{"compound": "AlBaSi", "space_group": "P-6m2", "method": "DFT (r2SCAN)", "room-temperature resistivity [micro-ohm cm]": 77}
{"compound": "B2 YMg", "space_group": "Pm-3m", "method": "DFT-PBEsol", "room-temperature resistivity [micro-ohm cm]": 47}
{"compound": "AlCuAg", "space_group": "P3m1", "system": "lattice parameters set to NiCuAl values", "method": "DFT-PBEsol", "room-temperature resistivity [micro-ohm cm]": 4}
{"compound": "fluorite-type LuH2", "space_group": "Fm-3m", "method": "DFT (r2SCAN)", "room-temperature resistivity [micro-ohm cm]": 14, "experiment": "resistivity = 9.3 μΩ cm (cubic fluorite, 295 K, four-probe resistivity)"}
{"compound": "A15 AlMo3", "space_group": "Pm-3n", "method": "DFT-PBEsol", "room-temperature resistivity [micro-ohm cm]": 20, "experiment": "resistivity = 45.9 μΩ cm (293 K)"}
{"compound": "3R-CaSi2", "system": "pressure: 1 GPa", "method": "DFT (r2SCAN)", "remark": "doubtful", "room-temperature resistivity [micro-ohm cm]": 42, "experiment": "CaSi2 (3-layer polytype, R-3m) at ambient pressure: resistivity = 33.2 μΩ cm (polycrystal, 273 K)"}
{"compound": "hcp Ag", "space_group": "P6_3/mmc", "system": "[1-100] axis strained uniaxially by +3%", "method": "DFT (r2SCAN)", "room-temperature resistivity [micro-ohm cm]": 2, "experiment": "unstrained Ag (fcc, Fm-3m): resistivity = 1.6 μΩ cm (293 K)"}
{"compound": "NbHfC2", "space_group": "P4/nmm", "system": "(2+2) SL", "method": "DFT-PBEsol", "room-temperature resistivity [micro-ohm cm]": 35}